{"formula": "cubic sodium monosulfide", "xc": "MACE-MPA-0+D3(BJ) (machine-learned potential)", "atomic volume [Å3/atom]": 23, "experiment": "volume = 23.39 Å³/atom (diffraction)"}
{"formula": "defect chalcopyrite cadmium indium telluride", "xc": "PET-OMAD-S (machine-learned potential)", "elastic stiffness c44 [GPa]": 19.52, "ν (Hill average)": 0.267, "isotropic aggregate VP [km s⁻¹]": 2.703, "vt (polycrystal) [km s⁻¹]": 1.523, "θD^el [K]": 155.1}